Calculated properties

## KAlS2 in P-4m2
HSE06+BSE results
refractive index at λ = 589 nm from the Bethe–Salpeter equation: 2.177

## SnSiO4 in Cmmm, +3% biaxial strain in the (010) plane, other dimensions held
HSE06+BSE results
refractive index at λ = 589 nm from the Bethe–Salpeter equation: 2.040

## monoclinic KAlSe2 in #5
HSE06+BSE results
refractive index at λ = 589 nm from the Bethe–Salpeter equation: 2.164

## monoclinic ScSbO4 in #13
HSE06+BSE results
refractive index at λ = 589 nm from the Bethe–Salpeter equation: 2.134

## tetragonal K2CdSnO4 in #82
G0W0+BSE results
refractive index at λ = 589 nm from the Bethe–Salpeter equation: 1.922

## tetragonal K2NaLiSe2 in #115
G0W0+BSE results
refractive index at λ = 589 nm from the Bethe–Salpeter equation: 2.093

## RbTaO3 in Pm-3m
HSE06+BSE results
refractive index at λ = 589 nm from the Bethe–Salpeter equation: 2.439

## tetragonal TlInCd2F4Cl2 in #107
G0W0+BSE results
refractive index at λ = 589 nm from the Bethe–Salpeter equation: 1.879

## orthorhombic Mg3ZnO4 in #44
HSE06+BSE results
refractive index at λ = 589 nm from the Bethe–Salpeter equation: 1.834

## rhombohedral MgAl2SnO6 in #146, +1% biaxial strain in the (0001) plane
HSE06+BSE results
refractive index at λ = 589 nm from the Bethe–Salpeter equation: 1.919

## NaKBr2 in Fm-3m
HSE06+BSE results
refractive index at λ = 589 nm from the Bethe–Salpeter equation: 1.971

## α-TeO2, -3% biaxial strain in the (110) plane, other dimensions held
HSE06+BSE results
refractive index at λ = 589 nm from the Bethe–Salpeter equation: 2.589
experimental value: unstrained TeO2 (P41212): refractive index 2.26 (at 633 nm)

## cubic C in #227, +3% biaxial strain in the (110) plane
HSE06+BSE results
refractive index at λ = 589 nm from the Bethe–Salpeter equation: 2.539
experimental value: unstrained C (diamond, Fd-3m): refractive index 2.419 (at 589 nm, yellow light)

## tetragonal Mg2Zn3O5 in #139
HSE06+BSE results
refractive index at λ = 589 nm from the Bethe–Salpeter equation: 2.020

## tetragonal CsLiSe in #129
HSE06+BSE results
refractive index at λ = 589 nm from the Bethe–Salpeter equation: 2.307

## monoclinic HfO2 in #14
G0W0+BSE results
refractive index at λ = 589 nm from the Bethe–Salpeter equation: 2.204
experimental value: HfO2 (monoclinic, P21/c): refractive index 2.03 (film, at 550 nm, spectroscopic ellipsometry)